First-principles data

SCAN+rVV10 predicts that β-cristobalite SiO2 (space group I-42d) has a volume of 14.7 Å³/atom. Experiment gives SiO2 (P3221) a volume of 13.03 Å³/atom (diffraction).
DFT (PBEsol) gives BiCuSn (space group #215) a formation enthalpy of 0.08 eV per atom.
DFT (LDA) gives Ba₂NbO₆Tl (space group #148) a CBM effective mass of 0.35 mₑ.
evGW0@r2SCAN gives BeCdO₄Si (space group #82) (fixed BeCdGeO₄ cell) a calculated direct gap Eg,dir of 5.699 eV.